Computed values

compound	space group	functional	atomic volume [A^3/atom]	experiment
MoO(AsO4)	P4/n	r2SCAN+U	12	-
La₆As₂Te₃Se	C2/m	r2SCAN+rVV10	31	-
KNiO	Fmmm	r²SCAN	19	-
Y6ZrO12	R-3	r2SCAN+rVV10	14	-
Zr₂SiN₄	Fd3̄m	r²SCAN	12	-
ThTcCoSi2	Cccm	r²SCAN	17	-
Y₃C₄I₂	C2/m	rev-vdW-DF2	21	-
Ga₂SbAs	Pna2₁	r2SCAN+rVV10	25	-
InMg₂NaTe₄	Pmn2₁	r2SCAN+rVV10	36	-
BaPb2Hf2S7	Cmc21	r²SCAN	26	-
Al₄SrO₇	C2/c	HSE06	13	volume 13.03 Å³/atom (diffraction)
Pd6AsS	Pmc21	HSEsol	15	-